| Compound | Symmetry | System | Functional | Remark | Result | expt. |
|---|---|---|---|---|---|---|
| orthorhombic AlY2N3 | Immm | - | r²SCAN | - | longest N bond length in the first coordination shell 2.446 angstrom | - |
| rocksalt SrO | Fm-3m | - | r²SCAN+D3(BJ) | without LO-TO splitting | ω_max(Γ) 221 cm-1 | highest zone-centre phonon 227 cm⁻¹ (infrared dielectric response) |
| tetragonal Cd2SiS4 | I-42m | - | r²SCAN+D4 | - | ε_∞ (isotropic average) 4.852; orientationally averaged refractive index in the long-wavelength limit 2.203; signed birefringence (n_ε − n_ω) -0.012 | - |
| ZrSe5 | Cmcm | - | HSE06+D3(BJ) | - | volume 24.6 Å^3/atom | - |
| hexagonal In5Sr | P6/mmm | - | GGA-PBEsol | - | basal-plane resistivity due to electron-phonon scattering at 300 K 26.02 μΩ-cm; 300 K lattice-scattering resistivity along c 57.71 μΩ-cm; electron-phonon interaction constant lambda 0.956; electron mean free path at 300 K 4.675 nm | - |
| HfTi2Cu3 | P-3m1 | on the lattice of HfTi2Zn3 | PBEsol+SOC | - | average DOS within approximately ±0.2 eV of the Fermi level 0.891 states/eV per atom; largest atomic spin magnetic moment 0.743 μ_B; maximum absolute m_orb over all atomic sites 0.017 μ_B | - |
| cubic RhPt3 | Pm-3m | - | GGA-PBEsol | without LO-TO splitting | ω_max(Γ) 210 cm-1 | - |
| orthorhombic MoVN2 | Amm2 | - | HSE | - | average DOS within approximately ±0.2 eV of the Fermi level 0.413 states/eV per atom | - |
| tetragonal ZnCd2SeTe2 | I-4m2 | sheared by +1.2% between the [001] and [100] axes | Stillinger-Weber (force field) | without LO-TO splitting | ω_max(Γ) 266 cm-1 | - |
| trigonal RuInCsH6 | P312 | - | HSE | - | calculated band-gap energy 3.34 eV | - |
| triclinic ordered MoOI0.5Br1.5 | P1 | - | r²SCAN | doubtful | magnetic moment per atom 0.34 μB/atom | - |
| orthorhombic CdNa2KH5 | Immm | - | r²SCAN | - | electron effective mass 0.39 m_e | - |
| tetragonal Cu2AgSbS4 | I-42m | - | SevenNet-l3i5 (machine-learned potential) | - | isotropic shear modulus μ (Hill approximation) 14.97 GPa; Young's modulus E in the Hill approximation 41.64 GPa; elastic stiffness c11 76.29 GPa; elastic stiffness c12 59.67 GPa; elastic stiffness c13 56.78 GPa; elastic stiffness c33 74.37 GPa | - |
| NiAs-type ScTe | P63/mmc | - | GGA-PBEsol | - | average DOS within approximately ±0.2 eV of the Fermi level 0.798 states/eV per atom | - |
| monoclinic Cs3Fr2HBr4 | Cm | - | HSE | - | calculated band-gap energy 3.75 eV | - |
| orthorhombic ordered BaHf0.5Ti0.5RhAs2 | C222 | - | HSE | - | formation energy from the elements -1.13 eV per atom | - |
| tetragonal MoNb4 | I4/m | +0.5% (001) biaxial strain | PET-OMAD-S (machine-learned potential) | - | min. optical phonon freq. at Γ (imag. as negative) 136.2 cm-1 | - |
| tetragonal GaCuPt2 | I4/mmm | - | PET-OMAD-S (machine-learned potential) | - | min. optical phonon freq. at Γ (imag. as negative) 84.91 cm-1 | - |
| hexagonal Pd2Si | - | - | r²SCAN | - | lattice parameter a 6.475 angstrom; unit-cell parameter c 3.496 angstrom; density 9.455 g cm⁻³; mean NN distance 2.461 angstrom | a = 6.496, c = 3.433 Å (Fe2P type), density 9.59 g/cm³ |
| triclinic InSb2Se | P-1 | - | rVV10 | - | calculated band-gap energy 0.00 eV | - |
| cubic In4Co | Pm-3m | - | r²SCAN | - | formation energy from the elements 0.09 eV per atom | - |
| cubic BiAgRb2Cl6 | Fm-3m | with the lattice vectors of Cs2AgBiCl6 | DFT-LDA | - | calculated band-gap energy 1.56 eV | - |
| orthorhombic ordered WIn0.5Ga0.5O4 | Imm2 | external pressure of 3 GPa | WC | - | average DOS within approximately ±0.4 eV of the Fermi level 0.442 states/eV per atom | - |
| CaCoPtO6 | P312 | - | r²SCAN | doubtful: two programs disagree under PBEsol | largest atomic spin magnetic moment 0.931 μ_B | - |
| LuCuS2 | P3m1 | - | GGA-PBEsol | - | volume 18.7 Å^3/atom | LuCuS2 (Pnma): volume 20.06 Å³/atom (diffraction) |
| AgGeP | R3m | - | GGA-PBEsol | - | calculated E_g^dir 1.110 eV | - |
| NbPtAl | F-43m | - | PET-MAD-S 1.6 (machine-learned potential) | - | formation energy from the elements -0.75 eV per atom | - |
| hexagonal ordered Mg0.5Zn0.5S0.5Se0.5 | P63mc | external pressure of 4 GPa | r²SCAN | - | calculated band-gap energy 2.83 eV | - |
| SnGeTe2 | Pm | - | vdW-DF3-opt2 | - | volume 32.7 Å^3/atom | - |
| Y4Ga2N | I4/mmm | - | GGA-PBEsol | - | elastic stiffness c33 127.9 GPa; elastic stiffness c44 17.68 GPa; ν_VRH 0.301; polycrystalline longitudinal elastic wave velocity v_l 4.858 km s⁻¹; transverse acoustic velocity v_T in polycrystalline form 2.593 km s⁻¹; Debye temperature from elastic constants 305.2 K | - |
| Ta3Mo3Pt2 | R32 | - | AM05 | - | average DOS within approximately ±0.2 eV of the Fermi level 1.030 states/eV per atom | - |
| cubic AuMoTi2 | Fm-3m | - | MACE-MPA-0 (machine-learned potential) | - | min. optical phonon freq. at Γ (imag. as negative) 158.3 cm-1 | - |